Formula  Space group  Method  Remark  Calculated band gap Eg [eV]  experiment
CdI2-type hafnium diselenide  -  G0W0 with spin-orbit coupling  -  1.32  band gap = 1.13 eV
Ac2O3 (actinium(III) oxide)  Ia-3  HSE06 hybrid DFT  -  3.96  -
Cs2ZnTe2  Ibam  an optimally tuned hybrid with spin-orbit coupling  -  3.57  -
Ra7H12Cl2  P-6  HSE06 hybrid DFT  -  4.39  -
Cs6Rb3Al3H4F14  Immm  an optimally tuned hybrid with spin-orbit coupling  -  7.14  -
Li11Ga4C24  P-3m1  r2SCAN+rVV10  -  0.00  -
Tl2Ba2O3  R-3m  HSE06 hybrid DFT  -  2.69  -
Ba3VSe5  P6_3/mcm  HSE06 hybrid DFT  -  0.51  -
Ba4IrO7  C2  HSE06 hybrid DFT  -  2.01  -
AgCu5Ge5BO18  P1  r2SCAN+U  -  0.92  -
Sr2Cu2ThS5  C2/m  DD-r2SCANH with spin-orbit coupling  -  2.08  -
LiLa2AgTe4  P-4  HSE06 hybrid DFT  -  1.77  -
Cd15Ga16SnO16N16  P1  HSE06 hybrid DFT  -  0.35  -
CdZn3O4  Pmn21  an optimally tuned hybrid with spin-orbit coupling  -  2.45  CdZn3O4 (alloy, P63mc): band gap = 2.46 eV (film, near-band-edge luminescence)
In7AlAs8  P3m1  r2SCAN+rVV10  -  0.43  -
Y11Al23Ge2N36  P1  an optimally tuned hybrid with spin-orbit coupling  -  2.54  -
CaBiO(CO3)F  Pcca  HSE06 hybrid DFT  -  4.04  -
layered alpha-lithium aluminum oxide  -  PBE0  -  9.23  -
MgGa2Se4 (magnesium gallium selenide)  P2/m  G0W0 with spin-orbit coupling  -  2.66  MgGa2Se4 (defect chalcopyrite-like, tetragonal, I-4): band gap = 2.96 eV (powder, 300 K, UV-Vis-NIR diffuse reflectance)
Mg27Te23S4  F-43m  HSE06 hybrid DFT  -  2.89  -
CuAmO2  R-3m  HSE06 hybrid DFT  -  2.23  -
SrPb2SbAs  R3m  HSE06 hybrid DFT  -  0.46  -
Li3La3Sb4  I-43d  HSE06 hybrid DFT  -  0.58  -
Ti3Nb2WO14  C2/m  HSE06 hybrid DFT  -  2.79  -
SrYPd6  P4/mmm  r2SCAN meta-GGA  -  0.00  -
Ag2MgSn2Cl8  Pnn2  HSE06 hybrid DFT  -  3.31  -
Cs2TaF7  P1  r2SCAN meta-GGA  -  6.20  -
TlPd2GaSe4  P4/nmm  HSE06 hybrid DFT  -  0.65  -
Ta2Te3O14  P2_1/c  HSE06 hybrid DFT  -  2.85  -
Mg3ZnO4  P4/mmm  HSE06 hybrid DFT  -  4.53  -
ThCo3  R-3m  r2SCAN meta-GGA  -  0.00  -
Li3Ba3Sm2ScO9  C2/c  HSE06 hybrid DFT  4f levels left out  4.40  -